Simulation summary

| Compound | Space group | System | Functional | Calculated direct band gap [eV] | experiment |
|---|---|---|---|---|---|
| cubic thallous fluoride | Fm-3m | - | HSE06@PBE | 2.884 | - |
| rutile-type calcium bromide | - | - | GLLB-SC | 8.011 | - |
| hafnium diselenide | - | nanosheet | hybrid DFT (HSE06) | 2.243 | - |
| tetragonal rutile stannic oxide | - | - | HSE06@PBE | 2.854 | band gap = 3.8 eV (rutile, powder, UV-vis-NIR diffuse reflectance) |
| ZnSiPAs | P3m1 | - | HSEsol | 0.313 | - |
| rutile titania | - | uniaxially strained by +0.75% along [001] | hybrid DFT (HSE06) | 3.391 | unstrained TiO2 (rutile, P42/mnm): smallest direct gap = 3.2 eV |
| rock-salt potassium chloride | - | - | PBE0 | 7.257 | band gap = 8.4 eV (rocksalt) |
| hexagonal WMoSe4 | P-6m2 | - | DFT-LDA | 1.336 | WMoSe4 (alloy, P63/mmc): smallest direct gap = 1.56 eV (optical absorption at room temperature) |
| orthorhombic niobia | Pmm2 | biaxially strained by +4.5% in the (001) plane, cell otherwise fixed | HSE06@PBE | 3.636 | unstrained Nb2O5 (orthorhombic, Pbam): band gap = 3.5 eV |
| Na3BrI2 | P-3m1 | - | PBE0@PBE | 5.043 | - |
| Pb3SnTi2O9 | Cmmm | at 4.5 GPa | DFT (r2SCAN) | 2.756 | - |
| orthorhombic MgPbS2 | Pmmn | - | GLLB-SC | 2.549 | - |